Calculated properties

Calculations on ordered Hf1.5Ti1.5N2O3 in No. 8 ((001) plane strained biaxially by +1.2%) with r2SCAN yield an average volume per atom of 12.9 Å³/atom. With EAM (force field), we obtain for L12 Co3Ta in No. 221 ((110) plane strained biaxially by +0.75%) an energy relative to the unstrained structure of 1.611 meV per atom and a ⟨σ∥⟩ (tension positive) of 2.778 GPa. Calculations on Sr2InTaO6 in C2/m with LDA (remark: doubtful: it includes the strain energy of another functional's geometry) yield a total-energy difference E − E_P4/mmm of -101.5 meV per atom. With PBEsol, we obtain for CdZnS2 in R3m a lattice constant a of 3.941 Å, a cell parameter along the c axis of 19.56 Å, a density of 4.581 g cm⁻³, a mean NN distance of 2.371 Å and a min. NN distance for Cd of 2.485 Å. With PBE, we obtain for Co4NiRh in No. 8 ((001) plane strained biaxially by +3%) a lattice constant a of 9.556 Å, a b of 2.647 Å, a cell parameter along the c axis of 5.841 Å, a density of 9.262 g cm⁻³, a mean NN distance of 2.470 Å and a shortest Ni nearest-neighbour distance of 2.436 Å. Calculations on HfMoN2 in No. 123 (lattice fixed to that of HfZrN2) with r2SCAN yield a mean NN distance of 2.274 Å and a mean distance between the molybdenum site and the 6 closest atoms of 2.275 Å. Calculations on CuHf5Sn3 in No. 193 ((0001) plane strained biaxially by +2%, remaining dimensions unchanged) with PBE yield an average DOS within approximately ±0.4 eV of the Fermi level of 0.718 states/eV per atom. With PBE, we obtain for LiSbHf2O6 in I-42m (at 2 GPa) an electron band mass of 0.48 m₀. With PBE, we obtain for ordered Na0.5Li0.5C in No. 15 ((001) plane strained biaxially by +1.5%) a distance from lithium to the furthest atom in its first coordination sphere of 2.395 Å and a strain component in the direction normal to (001) of -1.341 %. With r2SCAN, we obtain for ordered TiSi0.5Ge0.5 in No. 47 (5 GPa) (remark: doubtful) a total density of states (TDOS) at EF of 0.456 states/eV per atom. With PBEsol, we obtain for C3Si2Ti in No. 186 an average volume per atom of 11.2 Å³/atom. With PBEsol, we obtain for C2SiW in No. 122 an average volume per atom of 11.6 Å³/atom. With PBE, we obtain for ClCo2N in No. 156 (remark: doubtful) a net magnetization of 0.28 μ_B/atom. Calculations on AgAlCo in No. 107 ((001) plane strained biaxially by +1.5%) with revPBE yield an average DOS within approximately ±0.2 eV of the Fermi level of 0.480 states/eV per atom. With HSE06@PBE, we obtain for Lu2O2S in No. 164 a computed band gap Eg of 4.10 eV. As measured, Lu2O2S (P-3m1) has a band gap of 4.48 eV (powder, diffuse reflectance). Calculations on C3Tl4 in No. 166 with PET-MAD-S 1.6 (machine-learned potential) (remark: without LO-TO splitting) yield a highest Γ-point phonon frequency of 460 cm-1.